Computed values

compound  space group  case  functional  remark  result  expt.
ordered KFeAl0.5Ga0.5H6  #5  +3% biaxial strain in the (001) plane  GGA-PBEsol  -  total energy per atom referenced to zero strain 3.748 meV/atom; mean biaxial stress (tension positive) 2.149 GPa  -
IrAg6  I4/mmm  -  PET-OMat-S (machine-learned potential)  -  average volume per atom 17.2 Å3/atom  -
ordered Cs0.5Rb0.5MgSb0.75As0.25  #107  -  PET-OMAD-S (machine-learned potential)  -  Hill-averaged shear modulus GH 12.22 GPa; aggregate Young's modulus Y (VRH) 30.44 GPa; elastic tensor component C11 48.60 GPa; elastic tensor component C12 6.06 GPa; elastic tensor component C13 11.94 GPa; elastic tensor component C33 26.48 GPa  -
Ti5WV4  #123  at 4 GPa  r2SCAN meta-GGA  -  average volume per atom 14.9 Å3/atom  -
VAu  #123  -  rSCAN  -  mean density of states in a window of roughly ±0.2 eV centred on EF 1.234 states/eV per atom; average electron speed at the Fermi level 3.488 10⁵ m/s  -
Fe5Co3B8  #8  -  WC  -  spin polarization ratio near the Fermi energy -53.35 %; largest on-site spin moment 1.569 μB  -
ordered AlTeBr0.25Cl0.25I0.5  #1  -  HSE06+D3  -  average volume per atom 37.1 Å3/atom  -
LuKO2  #166  -  SevenNet-l3i5 (machine-learned potential)  -  ΔEf -2.61 eV atom⁻¹  -
TiSi2O6  #21  -  SCAN  doubtful: it includes the strain energy of another functional's geometry  ΔEf -3.13 eV atom⁻¹  -
ordered In0.2Al0.8As0.8Sb0.2  #160  -  SCAN  -  computed Eg^dir 0.913 eV  -
CsAcS2  P63/mmc  -  SevenNet-l3i5 (machine-learned potential)  -  ΔEf -1.88 eV atom⁻¹  -
KSbSeTe  #160  -  DFT-LDA  -  computed band-gap energy 0.89 eV  -
Ba2AgPd3Al4  P-4m2  -  PET-OMAD-S (machine-learned potential)  -  elastic tensor component C44 23.02 GPa; Voigt-Reuss-Hill Poisson ratio ν_VRH 0.390; longitudinal sound velocity vl (polycrystalline) 3.845 km s⁻¹; polycrystalline transverse sound velocity 1.633 km s⁻¹; θD^el 198.4 K  -
SeO2  P1  -  MACE-MPA-0+D3(BJ) (machine-learned potential)  -  Hill-averaged shear modulus GH 11.16 GPa; aggregate Young's modulus Y (VRH) 28.44 GPa; Voigt-Reuss-Hill Poisson ratio ν_VRH 0.274  -
InGa3BP5  #160  -  evGW0@r2SCAN  -  computed Eg^dir 1.013 eV  -
C10H16N2O2  P-1  at 1.5 GPa  GW (G0W0@PBEsol)  -  computed band-gap energy 5.05 eV  -
Nb3VS8  #187  -  r2SCAN+rVV10  -  average volume per atom 19.1 Å3/atom  -
BeHg4Se5  I-4  -  HSE06 hybrid DFT  -  computed Eg^dir 0.595 eV  -
Cd4SeTeS2  Amm2  -1.6% biaxial strain in the (100) plane  r2SCAN meta-GGA  -  unit-cell parameter a 4.402 Å; cell parameter along the b axis 8.523 Å; cell length c 12.00 Å; calculated density 5.314 g cm⁻³; avg. NN distance rNN 2.593 Å; shortest Se–X distance (X in the first shell) 2.647 Å  -
AgAlSe2  #38  -  GGA-PBEsol  -  average volume per atom 24.6 Å3/atom  AgAlSe2 (I-42d): volume 23.83 Å³/atom (diffraction)
ordered W0.75Mo0.25Se0.5Te1.5  #156  -  HSE06 hybrid DFT  doubtful: it includes the strain energy of another functional's geometry  ΔEf -0.27 eV atom⁻¹  -
Re2MoS6  -  nanosheet  MACE-MPA-0 (machine-learned potential)  -  ΔEf -0.54 eV atom⁻¹  -
V2AlN  P63/mmc  on the lattice of Ti2AlN  PBEsol+DMFT  -  maximum long-time d-shell magnetic moment in the paramagnetic phase 0.336 μB; largest instantaneous d-shell moment m_inst 1.897 μB; mass enhancement factor 1.413  -
LiNbRuSi  #216  -  GGA-PBEsol  -  ΔEf -0.55 eV atom⁻¹  -